magnesium tin nitride (MgSnN2) (Pna2_1)
functional: r²SCAN
root mean square displacement (RMSD) of Mg along the crystallographic a axis at 298 K: 0.073 angstrom
r.m.s. amplitude of vibration of magnesium parallel to the b axis at 298 K: 0.072 angstrom
root mean square atomic displacement (Mg, ∥ c, 298 K): 0.077 angstrom
root mean square displacement (RMSD) of Sn along the crystallographic a axis at 298 K: 0.061 angstrom
r.m.s. amplitude of vibration of tin parallel to the b axis at 298 K: 0.063 angstrom
root mean square atomic displacement (Sn, ∥ c, 298 K): 0.065 angstrom

caesium bromate (CsBrO3) (R3m), n-type carriers
functional: HSE06+SOC
peak τ-scaled power factor σS²/τ at 300 K: 6.2 ×10¹⁰ W/(m K² s)
peak τ-scaled power factor σS²/τ at 600 K: 22 ×10¹⁰ W/(m K² s)
peak τ-scaled power factor σS²/τ at 900 K: 43 ×10¹⁰ W/(m K² s)

Sr2GaGeN (P21/m), holes
functional: r2SCAN+SOC
remark: The undoped crystal's own electrons and holes change the coefficient by 10 μV/K or more up to 10¹⁸ per cm³ at 300 K, up to 10¹⁹ at 600 K and up to 10²⁰ at 900 K, and the second set's often at heavier doping and lower temperature too. Those values hang on the gap, and on giving electrons and holes the same relaxation time. r2SCAN usually makes a gap too narrow. HSE06 gives these bands a gap of 0.50 eV
thermopower at 900 K for a doping level of 1e+18 cm⁻³: 108 μV/K
thermopower at 900 K for a doping level of 1e+19 cm⁻³: 133 μV/K
thermopower at 900 K for a doping level of 1e+20 cm⁻³: 175 μV/K
thermopower at 900 K for a doping level of 1e+21 cm⁻³: 53 μV/K

KZnB3H12 (R3)
functional: r²SCAN
mean atomic volume: 11.4 A^3/atom
measured: volume = 10.85 Å³/atom (100 K, diffraction)

vanadium hemicarbide (V2C) (P-3m1)
functional: r²SCAN
percent a-axis strain at 1% volumetric strain: 0.33
Δc/c (%) per 1% ΔV/V: 0.35

lanthanum orthovanadate (LaVO4) (P4/nbm), for T = 600 K
functional: r²SCAN
a-axis phonon thermal conductivity κ_ph: 3.3 W/(m·K)
lattice contribution to the b-axis thermal conductivity: 3.3 W/(m·K)
lattice thermal conductivity along [001]: 3.5 W/(m·K)

MgMo2O4 (Fd-3m), at 300 K
functional: r2SCAN+U
median mean free path of heat carriers: 180 nm
median v_g (heat carriers): 3.1 km/s
median lifetime of the phonons responsible for heat conduction: 48 ps

MgBi2O4 (C2/m), for T = 300 K
functional: r²SCAN
phonon frequency at 50% of cumulative κ_lat (grain size 100 nm): 65 1/cm
phonon frequency at 90% of cumulative κ_lat (grain size 100 nm): 269 1/cm